First-principles data

KAgAlF$_{5}$ in Pmmm, +3.38% shear strain between [001] and [100] | DFT (PBE) | calculated band gap: 3.2 eV
Sr$_{2}$OTe in R$\bar{3}$m | GW (G0W0@PBE) | calculated band gap: 2.1 eV
CdZn3O4 in R3m, on the lattice of MgZn3O4 | r2SCAN0 | calculated band gap: 2.6 eV [experimental value: CdZn3O4 (alloy, P63mc): band gap 2.46 eV (film, near-band-edge luminescence)]
ordered Si$_{1.5}$Ge$_{0.5}$C in Cc, +2.4% biaxial strain in the (001) plane, other dimensions held | DFT (PBEsol) (remark: doubtful: the gap is so narrow that the bands may be crossed or inverted) | calculated band gap: 0.1 eV